Calculated properties

According to BLYP, the (110) surface of PtHfS2Se2 [Imm2] (15.8 Å thick) has a calculated band gap Eg of 0.27 eV. According to PBE+D2, the (110) surface of B2 ZnTi [Pm-3m] (13.2 Å thick) has a calculated band gap Eg of 0.00 eV. At the HSE06@PBE level, Sn3ZrO8 [I-42m] shows a calculated band gap Eg of 3.10 eV. According to r2SCAN, the (101) surface of Th3Si2 [P4/mbm] (7.3 Å thick) has a calculated band gap Eg of 0.00 eV. According to rSCAN, CsO [Immm] has a calculated band gap Eg of 2.19 eV. At the PBE level, SnSi3 [Fmm2] (remark: doubtful: so small a gap may close between the k-points) shows a calculated band gap Eg of 0.08 eV. At the HSE06@PBE level, orthorhombic SrSnO3 [Pnma] shows a calculated band gap Eg of 3.13 eV. As measured, it has a band gap of 3.9 eV (powder, 295 K, UV-Vis-NIR reflectance). At the LDA level, a sheet of SnPbO2 [P4mm] (layer number N = 1) shows a calculated band gap Eg of 2.75 eV. At the revPBE+D3(BJ) level, the (010) surface of AgCuS (silver copper sulfide) [Cmcm] (13.5 Å thick) shows a calculated band gap Eg of 0.31 eV. Experiment gives bulk AgCuS (room-temperature orthorhombic (beta), Cmc21) a band gap of 1.25 eV (powder, 300 K, diffuse reflectance). At the r2SCAN+SOC level, a (100) film of WTaGe2Si2 (thickness t ≈ 8 Å (ordered-cell indices), C substitution at the outermost Ge sites) shows a calculated band gap Eg of 0.00 eV. According to LDA, the (10-10) surface of cinnabar mercury telluride (6.9 Å thick) has a calculated band gap Eg of 0.83 eV. Experiment gives bulk HgTe (F-43m) a band gap of 0 eV (a semimetal, at an unstated temperature). At the HSE06@PBE level, the (11-20) surface of Mg2PCl [P-6m2] (9.0 Å thick) shows a calculated band gap Eg of 2.66 eV. According to HSE06@PBE, the (100) surface of Ag3LiCl4 [C2/m] (19.1 Å thick) has a calculated band gap Eg of 3.02 eV. According to HSE06, ordered Sc0.75Al0.125In0.125N [P2] has a calculated band gap Eg of 1.83 eV. According to rSCAN, ordered Mg0.5Zn0.5SiO3 [R3] has a calculated band gap Eg of 4.58 eV. At the PBE level, the (0001) surface of corundum-type In2O3 [R-3c] (12.1 Å film) shows a calculated band gap Eg of 1.32 eV. Experiment gives bulk In2O3 (corundum (α), R-3c) an optical gap of 3.7 eV.